DFT results

r²SCAN run on UGeS [I4/mmm] finished: total magnetic moment per atom = 0.78 μB per atom
HISS run on ErAuAg [I4mm] finished: total magnetic moment per atom = 1.01 μB per atom
MS-B86bl run on Co5Pd4Ni [P3m1] finished: total magnetic moment per atom = 1.14 μB per atom
PBEsol+SOC run on CrMn2Cl6 [C2/m] finished: total magnetic moment per atom = 1.56 μB per atom
r²SCAN run on CoNi5Al2 [I4/mmm], on the lattice of Ni5PtAl2 finished: total magnetic moment per atom = 0.38 μB per atom
LAK run on LiMgPdSn-type MnFeCoGa, +1.5% biaxial strain in the (001) plane finished: total magnetic moment per atom = 1.81 μB per atom; vs measured: unstrained MnFeCoGa (F-43m): saturation moment per atom = 0.8025 μB (5 K, SQUID magnetometry)
AM05 run on HNiOF [R3m], spins parallel finished: total magnetic moment per atom = 0.50 μB per atom
r²SCAN run on Fe3IrN [Pm-3m] finished: total magnetic moment per atom = 1.89 μB per atom